{"formula": "MnSiO3", "sg": "P21/c", "xc": "vdW-DF3-opt2, Reuss's bound, as under hydrostatic pressure", "bulk elastic modulus [GPa]": 72, "experiment": "bulk modulus = 102 GPa (clinopyroxene P21/c)"}
{"formula": "Heusler Co2TiAl", "sg": "Fm-3m", "xc": "optB86b-vdW", "mean atomic volume [Å³/atom]": 12.1}
{"formula": "hexagonal WC", "xc": "rev-vdW-DF2", "sound velocity, longitudinal [km s⁻¹]": 7.06, "shear wave velocity [km s⁻¹]": 4.28, "Debye temperature (ΘD) [K]": 642, "experiment": "longitudinal speed of sound = 6655 m/s, transverse speed of sound = 3980 m/s, Debye temperature = 621 K (calorimetric, per gram-atom of alloy, low-temperature heat capacity)"}
{"formula": "cubic ZrC", "xc": "PBE0", "calculated band gap Eg [eV]": 0.00}
{"formula": "chalcopyrite ZnSiP2", "sg": "I-42d", "xc": "vdW-DF3-opt2", "mean atomic volume [Å³/atom]": 19.0}
{"formula": "orthoferrite YbFeO3", "sg": "Pnma", "xc": "PBE+U", "μ_spin(Yb) [μ_B]": 0.76, "μ_spin(Fe) [μ_B]": 3.82}
{"formula": "pyrochlore Y2Ti2O7", "sg": "Fd-3m", "xc": "r2SCAN+rVV10", "heat of formation [eV/atom]": -3.71, "experiment": "formation enthalpy = -3874 kJ/mol (298 K)"}
{"formula": "orthorhombic CaCl2", "sg": "Pnnm, no. 58", "xc": "LDA", "heat of formation [eV/atom]": -2.63, "experiment": "formation enthalpy = -796 kJ/mol, or -2.75 eV/atom (CaCl2 type)"}
{"formula": "karrooite (MgTi2O5)", "sg": "Cmcm, no. 63", "xc": "PBEsol", "bulk elastic modulus [GPa]": 172, "experiment": "bulk modulus = 158 GPa (karrooite (pseudobrookite type), disordered cations, K' fixed at 4, high-pressure X-ray diffraction)"}
{"formula": "Cr5Ge3", "sg": "I4/mcm", "xc": "AM05", "magnetic moment [μ_B/atom]": 0.00}
{"formula": "Rb3Sb2Br9", "sg": "P-3m1", "xc": "revPBE+D3", "mean atomic volume [Å³/atom]": 36.7, "experiment": "volume = 37.89 Å³/atom (diffraction)"}
{"formula": "L21 Ru2VGe", "xc": "OFR2", "μ_spin(V) [μ_B]": 0.95}
{"formula": "kieserite-type FeSO4·H2O", "xc": "vdW-DF2", "heat of formation [eV/atom]": -1.20, "experiment": "formation enthalpy = -1243.7 kJ/mol for FeSO4(H2O) (298 K)"}
{"formula": "NaBrO3", "sg": "P213, no. 198", "xc": "MS2", "stiffness matrix element C33 [GPa]": 56.4, "stiffness matrix element C44 [GPa]": 16.2, "stiffness matrix element C66 [GPa]": 16.2, "experiment": "C44 = 15 GPa (cubic, single crystal, 298 K)"}
{"formula": "BeAlSiO4(OH)", "sg": "P21/c, no. 14", "xc": "revTPSS", "bulk elastic modulus [GPa]": 146, "experiment": "bulk modulus = 159 GPa (euclase, single crystal, isothermal, pressure derivative assumed 4, static compression)"}
{"formula": "CeS", "sg": "Fm-3m, no. 225", "xc": "PBE+D3", "μ_spin(Ce) [μ_B]": 0.00, "experiment": "ordered moment = 0.57 μB (cubic, for Ce, 4.2 K)"}
{"formula": "CdSb", "sg": "Pbca, no. 61", "xc": "HSE06+D3", "stiffness matrix element C33 [GPa]": 84.9, "stiffness matrix element C44 [GPa]": 15.2, "stiffness matrix element C66 [GPa]": 26.4}
{"formula": "rhodochrosite (MnCO3)", "sg": "R-3c", "xc": "revTPSS", "bulk elastic modulus [GPa]": 101, "experiment": "bulk modulus = 114 GPa (rhodochrosite, 300 K)"}
{"formula": "EuIn2As2", "sg": "P63/mmc", "xc": "PBE", "calculated band gap Eg [eV]": 0.00, "experiment": "EuIn2As2 (P63/mmc): band gap = 0.1 eV (doped, infrared interband onset)"}
{"formula": "Ti2AlN", "sg": "P63/mmc", "xc": "r2SCAN+D4", "orientation-averaged shear modulus G [GPa]": 133, "polycrystalline Young's modulus E [GPa]": 316, "Poisson's ratio (polycrystalline average)": 0.191, "stiffness matrix element C11 [GPa]": 345, "stiffness matrix element C12 [GPa]": 73.5, "stiffness matrix element C13 [GPa]": 95.2, "experiment": "shear modulus = 124 GPa (MAX phase, hexagonal), Young's modulus = 285 GPa (211 MAX phase), Poisson's ratio = 0.238 (ultrasonic pulse echo)"}
{"formula": "KTP-type TlTiO(PO4)", "xc": "r2SCAN+D3", "remark": "D3 may have made this false", "mean atomic volume [Å³/atom]": 13.8, "experiment": "volume = 13.72 Å³/atom (293 K, diffraction)"}
{"formula": "cubic ZrO2", "sg": "Fm-3m", "xc": "r2SCAN0", "remark": "without LO-TO splitting", "top zone-centre optical mode [cm^-1]": 594, "experiment": "ZrO2 (monoclinic, P21/c): highest zone-centre phonon = 757 cm⁻¹ (highest Raman-active mode, Raman spectroscopy)"}
{"formula": "ThSi2", "sg": "P6/mmm", "xc": "vdW-DF2", "a [Å]": 4.246, "lattice parameter c [Å]": 4.247, "experiment": "a = 4.136, c = 4.126 Å (AlB2 type, low-temperature form)"}
{"formula": "H-phase Ti2AlC", "xc": "PBEsol", "bulk elastic modulus [GPa]": 146, "experiment": "bulk modulus = 144 GPa (MAX phase)"}